DFT results

| Crystal | Symmetry | System | Method | Remark | Result | expt. |
|---|---|---|---|---|---|---|
| trigonal V4Nb2O9 | P3c1, #158 | - | r2SCAN+U | - | shear modulus 79 GPa; Young modulus 205 GPa | - |
| tetragonal Sn2Th2YS3 | I4/mmm, #139 | - | r2SCAN+rVV10 | - | compression modulus 89 GPa | - |
| monoclinic SnHfRb2Cs6O8 | P2_1, #4 | - | HSE06 hybrid DFT | - | calculated band gap E_g 4.01 eV | - |
| tetragonal CaCs4P | P4/nmm, #129 | - | r2SCAN meta-GGA | - | calculated band gap E_g 0.00 eV | - |
| tetragonal BiSnIr2TaHf | P-4m2, #115 | - | r2SCAN meta-GGA | - | formation energy from the elements -0.64 eV per atom | - |
| tetragonal Cr3Si4 | I4/mmm, #139 | - | r2SCAN meta-GGA | - | shear modulus 168 GPa; Young modulus 402 GPa | - |
| monoclinic Ta2O5 | C2, #5 | - | HSE06 hybrid DFT | - | net spin moment 0.00 μB per atom | - |
| trigonal Bi8Cu2LiSb | P3m1, #156 | pH: 7 | a Pourbaix diagram (r2SCAN+rVV10, with tabulated energies of ions and oxides) | - | Pourbaix decomposition energy at pH 7 and 1.23 V 2.76 eV per atom; atomic fraction lost to dissolution or gas evolution at pH 7 and 1.23 V (excluding O and H) 8 %; V(O-containing solid products)/V(parent) at pH 7, E = 1.23 V 1.2 | - |
| RuInGa2 | P-421m | - | r2SCAN+rVV10 | - | compression modulus 117 GPa | - |
| Ti4SiN3 | R-3m | - | r2SCAN meta-GGA | - | shear modulus 151 GPa; Young modulus 372 GPa | - |
| triclinic TaSbO5 | P-1, #2 | - | DD-r2SCANH with spin-orbit coupling | - | minimum direct energy gap less the fundamental gap with the dielectric-dependent hybrid DD-r²SCANH 0.16 eV | - |
| orthorhombic Be3SiAs2Te2 | Cmm2, #35 | - | r2SCAN meta-GGA | - | V/N 20.7 A^3/atom | - |
| Hf4TaN4 | I4/m | - | r2SCAN meta-GGA | - | calculated band gap E_g 0.00 eV | - |
| Tl2SnTeS2 | Cmcm | (021) surface | r2SCAN+rVV10 | - | specific surface energy 0.28 J/m² | - |
| tetragonal Ce2O2Se | I4/mmm, #139 | - | r2SCAN meta-GGA | - | compression modulus 75 GPa | - |
| trigonal Cu7S3Cl4 | P3m1, #156 | - | r2SCAN meta-GGA | - | transparency bandwidth above the lowest plasmon energy 0.53 eV; hyperbolic bandwidth 0.00 eV; C* value in CIELAB colour space 4; lightness L* 29; a* (redness/greenness) 3; b* -3 | - |
| trigonal Ta6Al2O11 | P-3m1, #164 | temperature: 300 | HSE06 hybrid DFT | - | HSE06 BTE lattice thermal conductivity κ_L in the best-conducting direction at 300 K 30.56 W/m-K; Tr(κ_L)/3 of the isotope-pure crystal at 300 K from the phonon Boltzmann equation with HSE06 26.47 W/m-K; relative contribution of four-phonon processes to the scattering of heat-carrying modes at 300 K, from the Boltzmann transport equation with HSE06 1.6 %; κ-weighted median phonon MFP (HSE06, BTE, 300 K) 207.3 nm; a-axis lattice thermal conductivity at 300 K (BTE, HSE06) 30.56 W/m-K; κ_L along b at 300 K (BTE, HSE06) 30.56 W/m-K | - |
| Sc4InSe6 | Cmcm | - | r2SCAN meta-GGA | - | compression modulus 52 GPa | - |
| Mg13ZnSe14 | P3m1 | - | r2SCAN+rVV10 | - | crystallographic density D_x 4.31 g/cc; E_hull (compound itself excluded from the hull) 27 meV per atom; E_coh 3.65 eV per atom | - |
| triclinic Ti2HgO5 | P-1, #2 | - | r2SCANh | without LO-TO splitting | top zone-centre optical mode 929 cm⁻¹ | - |
| chalcopyrite ZnGeAs2 | I-42d | - | evGW0 | - | calculated band gap E_g 1.11 eV | band gap 1.15 eV (chalcopyrite, at Γ) |
| Zn2AsP | Pca21 | - | r2SCAN meta-GGA | - | V/N 18.3 A^3/atom | - |
| rhombohedral Nb3Ta5O12 | R-3, #148 | - | HSE06 hybrid DFT | - | net spin moment 0.00 μB per atom | - |
| rhombohedral Ga3AsS3 | R3m, #160 | - | r2SCAN+rVV10 | - | crystallographic density D_x 4.24 g/cc; E_hull (compound itself excluded from the hull) 30 meV per atom; E_coh 3.73 eV per atom | - |
| tetragonal AlBe7Cu | I4_1md, #109 | spin-orbit: if heavy | r2SCAN meta-GGA | - | phonon-limited resistivity at 300 K along the most conductive direction (r2SCAN, with any spin-orbit correction) 9.61 uOhm cm; resistivity anisotropy ρ_max/ρ_min (r2SCAN, with any spin-orbit correction) 1.50; r2SCAN Ziman electron-phonon resistivity at 77 K, SOC-corrected where applicable 0.47 uOhm cm; relative temperature coefficient of the electron-phonon resistivity, d(ln ρ)/dT, at 300 K 0.511 % per K; r2SCAN Drude scattering time τ of electrons at 300 K, including any SOC correction 22.8 fs; Drude plasma energy at the r2SCAN level, with any correction for the spin-orbit interaction 4.45 eV | - |
| orthorhombic InKOS | I2_12_12_1, #24 | bands: hse06, direction: fastest, kelvin: 300, field: 100, length: 50 | ensemble Monte Carlo (on r2SCAN's valleys corrected by HSE06) | - | peak drift velocity v_p of electrons 1.56 10⁷ cm/s; field required for 90% of maximum electron velocity 220 kV/cm; electron v_d (100 kV/cm) 0.75 10⁷ cm/s; average electron energy at 100 kV/cm 0.055 eV; average electron velocity over the first 50 nm at 100 kV/cm 0.72 10⁷ cm/s; μ_e along the field (Monte Carlo) 91 cm²/Vs | - |
| monoclinic BiMgNa3Se | Cc, #9 | - | r2SCAN+rVV10 | - | shear modulus 16 GPa; Young modulus 40 GPa | - |
| tetragonal ThLiSb2 | I4/mmm, #139 | - | r2SCAN meta-GGA | - | square root of the Fermi-surface average of v_F² 5.48 10⁵ m/s; plasma energy along the a direction 3.93 eV; plasma energy along the b direction 3.93 eV; plasma energy along the c direction 1.17 eV; Drude plasma frequency anisotropy ratio at the r2SCAN level (largest over second largest of the three axes) 1.0 | - |
| TaW3C4 | P-6m2 | (40-41) surface | r2SCAN meta-GGA | - | specific surface energy 3.42 J/m² | - |
| orthorhombic CdPt2CaSr | Pnma, #62 | - | r2SCAN meta-GGA | - | r2SCAN resistivity of a square wire of width 8 nm at 300 K 49.6 uOhm cm | - |
| hexagonal BiSn2Rh3 | P6/mmm, #191 | - | r2SCAN meta-GGA | - | shear modulus 71 GPa; Young modulus 183 GPa | - |
| hexagonal Mn2SbTe(11-22) slab | P-6m2, #187 | - | r2SCAN meta-GGA | perhaps lowered by a distortion | specific surface energy 0.58 J/m² | - |